Within GGA-PBEsol, CrTiCN in Cm (at 1.5 GPa) is found to have a near-Fermi-level density of states (DOS, window half-width ≈ 0.4 eV) of 0.403 states/eV per atom and a largest local spin magnetic moment μ_spin of 1.703 Bohr magnetons. CdI2-type hafnium disulphide (+1% isotropic strain within the (0001) plane) was studied in GW (G₀W₀@PBE), where its calculated VBM–CBM gap equals 1.9 eV. As measured, unstrained HfS2 (P-3m1) has a band gap of 1.96 eV (indirect). Within GGA-PBE, LuScSi₂O₇ in No. 5 (under uniaxial strain of -2.25% in the [100] direction) is found to have an E_strain of 4.405 meV per atom and a stress along the uniaxial loading direction (positive for tension) of -4.994 GPa. chalcopyrite MgSiAs2 in I-42d was studied in PW91, where its incompressibility equals 59 GPa. Within r²SCAN, SrMnBi2 in I-4m2 (+0.75% uniaxial strain along [110]) is found to have a largest local spin magnetic moment μ_spin of 4.097 Bohr magnetons. As measured, SrMnBi2 (I4/mmm) has an ordered moment of 3.75 μB (for Mn, at 10 K, by neutron diffraction, on a single crystal). Within GGA-PBEsol, LiMgAuSn in No. 216 (in the LiMgPdSn lattice) is found to have a near-Fermi-level density of states (DOS, window half-width ≈ 0.2 eV) of 0.147 states/eV per atom, a Hill shear modulus of 29.81 GPa, an isotropic Young's modulus in the Voigt–Reuss–Hill (VRH) scheme of 81.58 GPa, an elastic modulus C11 of 113.3 GPa, an elastic modulus C12 of 98.53 GPa and an elastic modulus C44 of 67.98 GPa. A two-dimensional structure of tungsten telluride was studied in SCAN, where its E_vac − E_CBM equals 3.6 eV. Within GGA-PBE, TaNbP₂ in No. 44 is found to have a formation energy from the elements of -1.0 eV per atom.